Computed values

When Mn3Ge (P63/mmc) is measured, the ordered moment is 2.2 μB (for Mn, give or take 0.1, at 10 K, by polarised neutron diffraction, on a single crystal). At the DFT (LDA) level, cubic Mn3Ge (#221) shows a near-Fermi-level density of states (DOS, window half-width ≈ 0.2 eV) of 1.142 states/eV per atom, an average vF of 2.007 10⁵ m/s, a spin polarization near the Fermi level of 63.40 %, a largest local spin magnetic moment μ_spin of 1.497 μB, a Voigt–Reuss–Hill shear modulus of 77.05 GPa and a polycrystalline Young's modulus (Hill) of 208.2 GPa.